Rb2In2Sb2O (space group C2/m, No. 12) by r²SCAN+rVV10 => average volume per atom 30.6 Å3/atom
Mn6Fe2Co (space group P2_1/m, No. 11) by r²SCAN => average QTAIM atomic volume of Mn 12.7 Å³, average QTAIM atomic volume of Fe 13.5 Å³, average QTAIM atomic volume of Co 13.7 Å³
HgZrTeO6 (space group P-31c, No. 163) by r²SCAN => average volume per atom 13.6 Å3/atom
Zr6AuBi (space group Pm-3) by r²SCAN => reflectance at 450 nm 57 %, reflectance at 550 nm 60 %, reflectance at 633 nm 71 %, reflectance at 650 nm 72 %
Cs3Ag2BaBr9 (space group P-3m1) by r²SCAN+rVV10 => interband imaginary permittivity ε″ at 3 eV 0.05, interband imaginary permittivity ε″ at 5 eV 0.66
La2Ru3PtGe4 (space group P-4m2, No. 115) by r²SCAN => stiffness coefficient c11 229 GPa, stiffness coefficient c12 96.8 GPa, stiffness coefficient c13 80.8 GPa, stiffness coefficient c33 174 GPa, stiffness coefficient c44 73.7 GPa, stiffness coefficient c66 95.7 GPa
monoclinic europous iodide by r²SCAN+rVV10 => ΔH_f -1.85 eV/atom; vs experimental value: formation enthalpy = -574.6 kJ/mol (298 K, Knudsen effusion)
Ba2Mg6ZnGa (space group R-3m, No. 166) by r²SCAN => computed E_g 0.00 eV